DFT results

With DFT (PBE), we obtain for a two-dimensional crystal of ordered In0.5Ga0.5S (+1% in-plane biaxial strain) (remark: doubtful) an electron affinity of 4.6 eV.
With rev-vdW-DF2, we obtain for B1 N1 Ni1 P1 [P-6m2, hexagonal] (+2.4% isotropic strain within the (0001) plane) a density of states within about 0.2 eV of the Fermi level of 0.582 states/eV per atom, an energy relative to the unstrained cell of 25.73 meV/atom and a mean in-plane stress, positive in tension of 12.14 GPa.
Calculations on Co1 O4 Pt2 Zn1 [P2/m, monoclinic] (-3% isotropic strain within the (100) plane) with DFT (PBE) yield a volume of 11 Å³/atom.
Calculations on B2 CoAl [Pm-3m, cubic] (+2% isotropic strain within the (001) plane) with DFT (PBEsol) yield a density of states within about 0.2 eV of the Fermi level of 0.464 states/eV per atom, a mean Fermi velocity of 2.739 10⁵ m/s, an energy relative to the unstrained cell of 9.510 meV/atom and a mean in-plane stress, positive in tension of 6.327 GPa.
Calculations on ScTaO4 [P-4m2] with DFT (PBEsol) yield a volume of 10 Å³/atom.
With HSE06@PBE, we obtain for a two-dimensional crystal of S1 Se1 Sn1 (remark: doubtful) an ionization potential of 6.9 eV.
Calculations on Cd4 S2 Se1 Te1 [R3m, rhombohedral] (+1% isotropic strain within the (0001) plane) with DFT (PBEsol) yield a volume of 28 Å³/atom.
Calculations on VAlO3 [R-3] with DFT (PBEsol) yield a magnetic moment of 0.4 μB/atom.
With DFT (PBEsol), we obtain for Ga6 N8 Si1 Zn1 [Pm, monoclinic] (under an applied pressure of 6 GPa) a calculated smallest direct gap of 1.815 eV.
With DFT (PBEsol), we obtain for Ga1 N1 (uniaxial strain ε = -1.5% along [0001]) (remark: doubtful) a uniaxial stress, positive in tension of -5.014 GPa.
Calculations on Ge2 O5 Sb2 [P-3m1, trigonal] with rev-vdW-DF2 yield a calculated band gap of 0.0 eV.
Calculations on S4 Ta1 W1 [P-6m2, hexagonal] (+0.5% isotropic strain within the (0001) plane) with PBE+D3(BJ) yield a volume of 18 Å³/atom.
Calculations on Al1 In2 P5 Sb2 [Cm, monoclinic] with DFT (PBE) yield a density of states within about 0.2 eV of the Fermi level of 0.127 states/eV per atom.
Calculations on In3NPAs [P3m1] with DFT (PBE) yield a formation energy of 0.0 eV/atom.
With DFT (PBE), we obtain for Cd2 Ga1 In1 O5 [P63/mmc, hexagonal] (+1.6% isotropic strain within the (10-10) plane) a lattice constant c of 24.64 Å, a density of 6.305 g/cm³, a mean distance to the nearest neighbour of 2.112 Å, a shortest distance from O to its first shell of neighbours of 1.980 Å, a longest distance from O to its first shell of neighbours of 2.287 Å and a strain normal to the (10-10) plane of -1.943 %.
With MACE-MPA-0 (machine-learned potential), we obtain for SnHfO3 [Pm-3m] (at 3 GPa) a volume of 14 Å³/atom.
Calculations on Sc2ZnSi [P4/mmm] (at 3 GPa) with DFT (PBEsol) yield a volume of 17 Å³/atom.
With AM05, we obtain for calcite-type VBO3 (magnetic ordering: ferromagnetic) a density of states within about 0.2 eV of the Fermi level of 0.469 states/eV per atom, a spin polarisation near the Fermi level of 100 % and a largest spin moment on one atom of 1.931 μB.
Calculations on Hg5 Pb1 Se1 Te5 [P3m1, trigonal] with DFT (PBE) yield a volume of 38 Å³/atom.
Calculations on a two-dimensional crystal of Ge1 Sb2 Se2 Te2 (uniaxial strain of -1% in the sheet plane, transverse to the shortest primitive vector) with DFT-LDA (remark: doubtful) yield an electron affinity of 4.1 eV.
With PET-OMat-S (machine-learned potential), we obtain for B1 TiC a volume of 10 Å³/atom. When it is measured, the volume is 10.13 Å³/atom (diffraction).
With DFT-LDA, we obtain for Ga1 N4 Sc1 Y2 [R-3m, rhombohedral] (remark: without LO-TO splitting) a highest zone-center phonon of 616 cm-1.
With DFT (PBEsol), we obtain for Hf1 O6 Pb2 Ti1 [P4/mmm, tetragonal] (under an applied pressure of 5 GPa) a change in volume of -2.569 %.
Calculations on NiFe [C2/m] (+0.75% biaxial strain in the (001) plane) with DFT (PBEsol) yield a lattice constant a of 8.260 Å, a lattice constant b of 2.496 Å, a lattice constant c of 4.299 Å, a density of 8.736 g/cm³, a mean distance to the nearest neighbour of 2.443 Å and a shortest distance from Fe to its first shell of neighbours of 2.443 Å. Measurements on unstrained NiFe (tetrataenite, P4/mmm) find a density of 8.275 g/cm³ (calculated from cell).
Calculations on Ge1 Mg2 O6 Sn1 [Cc, monoclinic] with SevenNet-l3i5+D3(BJ) (machine-learned potential) yield a volume of 13 Å³/atom.
Calculations on Mg1 O7 Zn6 [C2/m, monoclinic] (uniaxial strain ε = -1.2% along [010]) with DFT (PBEsol) yield an energy relative to the unstrained cell of 0.996 meV/atom and a uniaxial stress, positive in tension of -2.608 GPa.
With WC, we obtain for Cu a density of states within about 0.2 eV of the Fermi level of 0.298 states/eV per atom and a mean Fermi velocity of 10.89 10⁵ m/s.
With PET-OMat-S (machine-learned potential), we obtain for Hf3 O8 Sn1 [P-4m2, tetragonal] (under an applied pressure of 6 GPa) a volume of 11 Å³/atom.
Calculations on Cu1 F2 K1 [P4/mmm, tetragonal] with DFT (PBE) yield a volume of 16 Å³/atom.
With SevenNet-l3i5 (machine-learned potential), we obtain for C54-TiSi2 (-3% isotropic strain within the (010) plane) a volume of 14 Å³/atom. In experiments on unstrained TiSi2 (Fddd), the volume is 14.14 Å³/atom (diffraction).
With PBE+U, we obtain for Cr2 Nb1 O6 [Aea2, orthorhombic] a formation energy of -2.4 eV/atom.
With DFT (PBE), we obtain for arsenopyrite-type CoSb2 (+1% uniaxial deformation along [100], cell otherwise fixed) a mean distance to the nearest neighbour of 2.544 Å, a shortest distance from Co to its first shell of neighbours of 2.519 Å and a longest distance from Co to its first shell of neighbours of 2.612 Å.